Calculated properties

Pr2Co2I (space group P63/mmc), (0001) surface | r²SCAN | surface energy: 0.38 J/m2
rhombohedral Ta3C (space group R-3m), (10-17)-oriented surface | r²SCAN | surface energy: 2.87 J/m2
orthorhombic PdNi2 (space group Immm) | r²SCAN | largest atomic moment: 0.91 μB | magnetisation: 0.62 T | size of the spin polarisation at Fermi level: 80 % | lead of parallel spins over the best other order: 49 meV per magnetic atom
tetragonal Ti2Ca3O7 (space group I4/mmm) | r²SCAN | magnetic moment: 0.00 μB/atom
orthorhombic ThCuKS3 (space group Cmcm) | HSE | theoretical least direct gap: 3.10 eV | theoretical band gap with spin-orbit coupling: 3.06 eV | density: 4.69 g/cm³ | energy above competing phases: -29 meV/atom [lab value: optical gap = 2.95 eV (at an unstated temperature, by optical spectroscopy)]
triclinic Al12In24ON36 (space group P1), non-spin-polarized | r²SCAN | theoretical band gap: 1.19 eV
cubic AlPt2Ca3 (space group Fd-3m) | r²SCAN | largest atomic moment: 0.05 μB | magnetisation: 0.04 T | size of the spin polarisation at Fermi level: 5 %
rhombohedral GaPt3Ca2 (space group R-3m) | r²SCAN | theoretical band gap: 0.00 eV
rhombohedral BiLa3S6 (space group R-3) | r²SCAN | formation energy: -1.96 eV/atom
tetragonal Ir5RhV2 (space group P4/mmm) | r²SCAN | bulk modulus: 337 GPa
monoclinic Sn2Li2S3 (space group C2/c), (010)-oriented surface | r²SCAN+rVV10 | surface energy: 0.39 J/m2
tetragonal manganese(II,III) oxide (space group I41/amd), (001)-oriented surface | r²SCAN | surface energy: 0.88 J/m2